Computed values

- ScTiB4 (space group P6/mmm): r²SCAN volume 9 Å3/atom
- SrO2 (space group Immm), at 10 GPa: optB88-vdW volume 14 Å3/atom [experimental value: SrO2 (I4/mmm) at ambient pressure: volume 13.76 Å³/atom (diffraction)]
- Lu$_{2}$BiAsO$_{8}$ (space group C2, No. 5), ε$_{biax}$ = +2.4% in the (001) plane: r²SCAN (remark: doubtful: the cells may differ in a second way, such as a distortion that only some of them made, so their differences needn't come from the stated change) volume 12 Å3/atom
- ordered Hf$_{0.5}$Ti$_{0.5}$PdW (space group Imm2, No. 44): r²SCAN volume 17 Å3/atom
- Nb6BiSb (space group Pm-3): PET-OMAD-S (machine-learned potential) volume 18 Å3/atom
- AgBiSCl$_{2}$ (space group Cmcm, No. 63): PBEsol volume 23 Å3/atom [experimental value: volume 24.02 Å³/atom (diffraction)]
- RbCaSbI6 (space group P312), -0.75% biaxial strain in the (0001) plane: SG4 volume 49 Å3/atom
- TiTaWRh (space group F$\bar{4}$3m, No. 216): LDA volume 15 Å3/atom
- YZrP$_{2}$ (space group R$\bar{3}$m, No. 166): PBEsol volume 20 Å3/atom
- CdSiSb$_{2}$ (space group I$\bar{4}$2d, No. 122): PET-OMat-S (machine-learned potential) volume 31 Å3/atom
- B2 IrAl (space group Pm$\bar{3}$m, No. 221), -0.75% uniaxial strain parallel to [001]: r²SCAN volume 13 Å3/atom
- HgPbSn$_{2}$S$_{3}$Se (space group Pm, No. 6): PBEsol volume 25 Å3/atom
- Ti$_{3}$Ir (space group Fm$\bar{3}$m, No. 225): r²SCAN (remark: doubtful: the cells may be in different spin or electronic states, so their differences needn't come from the stated change) volume 15 Å3/atom [experimental value: Ti3Ir (Pm-3n): volume 15.71 Å³/atom (diffraction)]
- Cs$_{2}$RbNbSe$_{3}$Te (space group Cm, No. 8): LDA volume 36 Å3/atom
- GeAs$_{2}$Te$_{4}$ (space group R$\bar{3}$m, No. 166), ε$_{biax}$ = +2.4% in the (0001) plane: LDA volume 27 Å3/atom
- ZrSSe (space group P21/m), -0.75% biaxial strain in the (100) plane: r²SCAN+D3(BJ) volume 24 Å3/atom